First-principles data

orthorhombic In2AuAgTe4 (space group Fmm2, No. 42) / PBEsol / volume: 33.2 Å^3/atom
cubic AlCu2Ti (space group F-43m, No. 216) / r2SCAN / volume: 13.5 Å^3/atom; vs expt.: AlCu2Ti (Fm-3m): volume 13.66 Å³/atom (diffraction)
AsSeCl (space group P3m1), at 3 GPa / r²SCAN+D3(BJ) / volume: 22.1 Å^3/atom
tetragonal AlLu2CaO (space group P4/mmm, No. 123) / LDA / volume: 18.9 Å^3/atom